Calculated properties

orthorhombic GeSi$_{3}$O$_{8}$ [Immm, #71]
functional: PET-OMat-S (machine-learned potential)
volume: 8.5 Å³ per atom

YGa3 [P63/mmc]
functional: PBEsol
volume: 18.7 Å³ per atom

Ti4WCN4 [Imm2]
functional: PBE
volume: 9.8 Å³ per atom

trigonal Hf$_{3}$Mo$_{2}$CrN$_{6}$ [P3m1, #156], -2% [11$\bar{2}$0] uniaxial strain
functional: PBEsol
remark: not the ground state
volume: 10.4 Å³ per atom

CuPt-ordered InAlP$_{2}$, +2.25% [11$\bar{2}$0] uniaxial strain
functional: PBE
volume: 23.8 Å³ per atom

tetragonal BaCaTi$_{2}$O$_{6}$ [P4mm, #99]
functional: MACE-MPA-0+D3(BJ) (machine-learned potential)
volume: 12.4 Å³ per atom

Ga2AlSb3 [Pm], +2% uniaxial strain along [001]
functional: PBEsol
volume: 29.2 Å³ per atom

orthorhombic CsRbSr$_{2}$Cl$_{6}$ [Amm2, #38]
functional: PBE
volume: 34.4 Å³ per atom

tetragonal KHg$_{4}$As$_{3}$ [P4/mmm, #123]
functional: PBEsol
volume: 23.7 Å³ per atom

trigonal H$_{2}$Sb$_{2}$HfO$_{6}$ [P$\bar{3}$m1, #164], P = 1.5 GPa
functional: PBE+D3(BJ)
volume: 14.1 Å³ per atom

HfO2 [P42/nmc]
functional: MACE-MPA-0 (machine-learned potential)
volume: 11.3 Å³ per atom
experiment: HfO2 (P21/c): volume 11.53 Å³/atom (diffraction)

tetragonal MnFePtNi [P4mm, #99]
functional: PBEsol
volume: 12.6 Å³ per atom

TaW2HfSe8 [P-6m2]
functional: PBE+D3(BJ)
volume: 21.2 Å³ per atom

Tl8C4Te2SeS [R3m], -1% biaxial strain in the (11-20) plane
functional: r²SCAN
volume: 25.4 Å³ per atom

rhombohedral In$_{2}$AsSb [R3m, #160], +1% [1$\bar{1}$00] uniaxial strain
functional: PBE
volume: 33.5 Å³ per atom

monoclinic W$_{3}$MoGe$_{2}$Si$_{6}$ [C2/m, #12], (100)-plane biaxial strain: -1%
functional: r²SCAN
volume: 13.6 Å³ per atom

ScAlO3 [R3c], +1.6% biaxial strain in the (0001) plane
functional: PET-OMat-S (machine-learned potential)
volume: 10.2 Å³ per atom
experiment: unstrained ScAlO3 (Pnma): volume 9.30 Å³/atom (293 K, diffraction)

orthorhombic In$_{2}$GaAlP$_{4}$ [Fmm2, #42]
functional: PET-OMat-S (machine-learned potential)
volume: 23.4 Å³ per atom

MgHg2ZnO4 [Pmmm], at 16 GPa
functional: PBE
volume: 11.8 Å³ per atom

tetragonal MnTe [I$\bar{4}$m2, #119], P = 6 GPa
functional: MACE-MPA-0 (machine-learned potential)
remark: doubtful: it relaxed to a cell whose proportions differ from the given one's by over 8%
volume: 27.8 Å³ per atom
experiment: MnTe (P63/mmc) at ambient pressure: volume 24.89 Å³/atom (diffraction)

orthorhombic In$_{3}$NAs$_{2}$ [Imm2, #44]
functional: PBEsol
volume: 23.2 Å³ per atom

TaZrS4 [P-6m2]
functional: PBE+D3(BJ)
volume: 20.1 Å³ per atom

GeSi2 [C2/m], -3% biaxial strain in the (001) plane
functional: PBEsol
volume: 20.0 Å³ per atom

tetragonal Ta$_{2}$Cu [P4/mmm, #123]
functional: PET-OMat-S (machine-learned potential)
volume: 18.1 Å³ per atom

In2Te3 [Cc]
functional: vdW-DF-cx
volume: 36.3 Å³ per atom
experiment: In2Te3 (F-43m): volume 35.18 Å³/atom (diffraction)

Pt2InP [Pmn21], -1% uniaxial strain along [001]
functional: PET-OMAD-S (machine-learned potential)
volume: 16.8 Å³ per atom

trigonal WSSe [P$\bar{3}$m1, #164], (0001)-plane biaxial strain: +1.5%
functional: GFN1-xTB (tight binding)
volume: 18.4 Å³ per atom

LaAgO2 [R-3m]
functional: PBEsol
volume: 18.9 Å³ per atom

tetragonal AgAuSb [P4/nmm, #129]
functional: LDA
volume: 21.7 Å³ per atom

tetragonal MgSnO$_{2}$ [P4mm, #99]
functional: LDA
volume: 16.7 Å³ per atom

InGa2N3 [P3m1]
functional: PBE
volume: 13.2 Å³ per atom

ScInSi2O7 [C2]
functional: PBEsol
volume: 11.7 Å³ per atom